First-principles data

According to DFT (r2SCAN), Y3LaO6 (Cm, #8) has a volume of 14.3 Å^3/atom.

According to TPSSh, Ag2B2STe2Se (C2, #5) has a calculated direct band gap of 1.629 eV.

According to DFT (PBEsol), AgCuZnAl (P4mm) has a lowest zone-centre optic mode frequency (negative when imaginary) of 103.4 cm⁻¹.

According to MS-B86bl, MnV2 (I4/mmm, #139) (-0.5% biaxial strain in the (110) plane) has a near-Fermi-level density of states (DOS, window half-width ≈ 0.2 eV) of 0.483 states/eV per atom, an average Fermi velocity of 5.037 10⁵ m/s, a strain-induced change in total energy of 0.895 meV per atom and an avg. in-plane stress (+ = tension) of -2.362 GPa.

According to HSE12s, ZnCdMgS3 (R3m, #160) (+2% uniaxial strain along [11-20]) has a calculated bandgap energy of 2.92 eV.

In the lab, unstrained ZnTe (P63mc) shows a volume of 27.59 Å³/atom (diffraction). At the DFT (PBEsol) level, wurtzite ZnTe (+0.75% biaxial strain in the (10-10) plane) shows a volume of 28.2 Å^3/atom.

At the DFT (r2SCAN) level, GeSi7 (Amm2, #38) shows a cell length a of 3.867 Å, a unit-cell edge length b of 7.734 Å, a lattice parameter c of 10.94 Å, a calculated density of 2.734 g/cc and a ⟨d_NN⟩ of 2.360 Å.

At the PET-MAD-S 1.6 (machine-learned potential) level, Sr2NF (Fd-3m, #227) shows a volume of 19.0 Å^3/atom.

According to DFT (PBEsol), ZnIn2Zr (I4/mmm, #139) has a calculated bandgap energy of 0.00 eV.

At the MACE-MPA-0 (machine-learned potential) level, Zr3Ga2ScN6 (C2/m, #12) shows a formation enthalpy of -1.12 eV/atom.

At the DFT (r2SCAN) level, Ge6SSe3Te2 (Pmm2, #25) shows a volume of 24.6 Å^3/atom.

At the DFT (PBEsol) level, Al5As3Se3 (Pmm2) shows a volume of 23.8 Å^3/atom.

At the hybrid DFT (HSE06) level, Ca5B3O9F (Cm, #8) shows a calculated bandgap energy of 6.05 eV.

According to DD-PBE0, MgSrO2 (P4/nmm, #129) has a calculated bandgap energy of 6.01 eV.

According to PET-MAD-S 1.6 (machine-learned potential), Zn5BeS6 (P3m1, #156) has a volume of 18.8 Å^3/atom.

At the r2SCAN+rVV10 level, Bi3Pt2Fe2Zr4Sb (C2, #5) shows a calculated bandgap energy of 1.10 eV.